PBEsol run on TiSi6C7 (space group R3m), -1.5% biaxial strain in the (0001) plane finished: V/N = 10.4 Å³/atom
LDA run on SrCaNb2O6 (space group P4/mmm) finished: V/N = 12.5 Å³/atom
MACE-MPA-0 (machine-learned potential) run on LaTaO4 (lanthanum tantalate) (space group C2/m) finished: V/N = 17.0 Å³/atom [expt.: LaTaO4 (Cmc21): volume 13.63 Å³/atom (diffraction)]
PBE run on K2La2Ti3O10 (space group I4/mmm) finished: V/N = 13.5 Å³/atom